Calculated properties

Ge (space group Ia-3, No. 206) was studied in PET-OMAD-S (machine-learned potential), where its mean atomic volume equals 20.9 Å^3/atom. Experiment gives Ge (Fd-3m) a volume of 22.63 Å³/atom (298 K, diffraction).

CsPbBr<sub>2</sub>Cl (space group P4/mmm, No. 123) was studied in DFT-PBEsol, where its mean atomic volume equals 38.9 Å^3/atom.

Pt<sub>3</sub>PdSi<sub>4</sub> (space group P2<sub>1</sub>/m, No. 11) was studied in SevenNet-0 (machine-learned potential), where its mean atomic volume equals 15.3 Å^3/atom.

tetragonal Y2AsBr3 (space group P4/mmm, No. 123) was studied in DFT-PBEsol, where its mean atomic volume equals 29.6 Å^3/atom.

phase III KNO<sub>3</sub> was studied in DFT-PBE, where its mean atomic volume equals 16.6 Å^3/atom. When it is measured, the volume is 15.92 Å³/atom (diffraction).

Within DFT-PBEsol, L10 NiFe (space group P4/mmm) is found to have a mean atomic volume of 10.8 Å^3/atom. As measured, it has a volume of 11.49 Å³/atom (diffraction).

Within optB88-vdW, α-SnO (space group P4/nmm, No. 129) is found to have a mean atomic volume of 18.9 Å^3/atom. As measured, it has a volume of 18.13 Å³/atom (296 K, diffraction).

Hf2ZrSnO8 (space group I-42m) was studied in DFT-PBE, where its mean atomic volume equals 11.5 Å^3/atom.

Within WC, Ti2SiGeO8 (space group Immm) is found to have a mean atomic volume of 9.6 Å^3/atom.

Y2ScInAlN5 (space group Imm2) was studied in SevenNet-l3i5 (machine-learned potential), where its mean atomic volume equals 12.7 Å^3/atom.

KHS (space group P2<sub>1</sub>/m, No. 11) was studied in MACE-MPA-0 (machine-learned potential), where its mean atomic volume equals 24.2 Å^3/atom.

tetragonal CsAgCl<sub>2</sub> was studied in DFT-PBE, where its mean atomic volume equals 32.9 Å^3/atom. Measurements on CsAgCl2 (Cmcm) find a volume of 29.84 Å³/atom (diffraction).